| Formula | Symmetry | Functional | Cell volume per atom [Å^3/atom] | measured |
|---|---|---|---|---|
| RbGdSe2 | R-3m, No. 166 | GGA-PBEsol | 30 | volume 30.84 Å³/atom (153 K, diffraction) |